First-principles data

compound & symmetry & case & expt. & functional & remark & calculated bandgap [eV] \\
\hline
Pt$_2$V$_5$Ti & P$\bar{4}$m2 & - & - & DFT-PBEsol & - & 0.00 \\
Al$_6$Cu$_7$(10$\bar{1}$1) surface & R$\bar{3}$m & t$_{film}$ = 12.4 Å & - & hybrid DFT (HSE06) & - & 0.00 \\
Mg$_3$Si$_2$(100) surface & P4$_3$2$_1$2 & t$_{film}$ = 7.8 Å & - & MS-PBEl & - & 0.00 \\
SnLaMg(100) surface & P4/nmm & t$_{film}$ = 18.4 Å & - & HISS & - & 0.00 \\
Ga$_2$RhMg$_3$(010) surface & Immm & t$_{film}$ = 8.8 Å & - & BEEF-vdW & - & 0.00 \\
AlAu$_2$(010) surface & Cmc2$_1$ & t$_{film}$ = 17.7 Å & bulk AlAu2 (phase not stated): band gap 0 eV (metallic, no gap) & r2SCAN+D3(BJ) & - & 0.00 \\
Ga$_3$MgBa(100) surface & I$\bar{4}$m2 & t$_{film}$ = 9.0 Å & - & DFT (r2SCAN) & - & 0.00 \\
In$_2$Sr$_2$O$_5$(100) surface & C2/m & t$_{film}$ = 4.8 Å & - & DFT (r2SCAN) & - & 1.58 \\
In$_2$RhIr & Fm$\bar{3}$m & - & - & HISS+SOC & - & 0.00 \\
PdCuZnAl & F-43m & (110) surface, 10.6 Å film & - & hybrid DFT (HSE06) & - & 0.00 \\
In$_2$Te$_5$ & C2/m & sheet, 3 layers thick & - & rVV10 & - & 0.70 \\
SnFBr & P2$_1$/m & sheet, 1L & - & HSEsol & - & 3.80 \\
ordered Na$_{0.5}$Li$_{0.5}$CaTlSn & P$\bar{4}$m2 & - & - & hybrid DFT (HSE06) & - & 0.31 \\
BiSF & P63mc & - & - & hybrid DFT (HSE06) & - & 2.34 \\
GaSe$_2$ & P$\bar{1}$ & sheet, 1L & - & HISS & - & 1.96 \\
ZnAu$_3$(11$\bar{2}$0) surface & P$\bar{6}$m2 & t$_{film}$ = 7.3 Å & - & DFT-PBEsol & - & 0.00 \\
Cd3HgSe4 & Pmn21 & (010) surface, 14.9 Å film & - & DFT (r2SCAN) & - & 1.12 \\
Sc2Ge2Se5 & Cm & - & - & HISS & - & 1.63 \\
Ni$_3$Co$_3$V(0001) surface & P6$_3$/m & t$_{film}$ = 10.0 Å & - & DFT-PBEsol & doubtful & 0.00 \\
La3Bi2Te & Immm & (100) surface, 9.2 Å film & - & optPBE-vdW & - & 0.00 \\
CuGe2As3 & Imm2 & (010) surface, 17.7 Å film & - & hybrid DFT (HSE06) & - & 0.00 \\
InCu$_2$IrSc$_4$(11$\bar{2}$0) surface & R$\bar{3}$m & t$_{film}$ = 4.6 Å & - & hybrid DFT (HSE06) & - & 0.00 \\
Pt$_2$MoGe$_3$ & Pmc2$_1$ & - & - & hybrid DFT (HSE06) & - & 0.00 \\
AlMg$_2$NaS$_4$(100) surface & I$\bar{4}$2m & t$_{film}$ = 6.0 Å & - & hybrid DFT (HSE06) & - & 2.94 \\
ZnCN$_2$(110) surface & I$\bar{4}$2d & t$_{film}$ = 6.2 Å & bulk ZnCN2 (I-42d): band gap 4.32 eV (indirect gap) & r2SCAN+D3(BJ) & doubtful: the cells may differ in a second way, such as a distortion that only some of them made, so their differences needn't come from the stated change & 3.94 \\
Cu$_2$Pt$_3$(110) surface & P4/m & t$_{film}$ = 4.3 Å & - & DFT-PBEsol & - & 0.00 \\
In$_6$Ag$_3$Ba$_2$ & P$\bar{6}$2m & - & - & HISS & - & 0.00 \\
RhCuLaGe$_2$ & I$\bar{4}$m2 & - & - & DFT (r2SCAN) & - & 0.00 \\
PbFeO$_3$ & R$\bar{3}$ & - & - & hybrid DFT (HSE06) & doubtful: the run may have ended in a false, metastable or unconverged electronic or spin state & 1.42 \\
NbZrHf$_2$N$_4$ & P$\bar{6}$m2 & - & - & hybrid DFT (HSE06) & - & 0.00 \\
AlGaGe & - & (110) film, ~11 Å thick, indexed on the ordered crystal's axes, outermost Al replaced by In & - & WC & - & 0.00 \\
Mg$_3$CaSr$_2$ & - & (110) film, ~9 Å thick, indexed on the ordered crystal's axes, outermost Ca replaced by Ba & - & DFT-PBEsol & - & 0.00 \\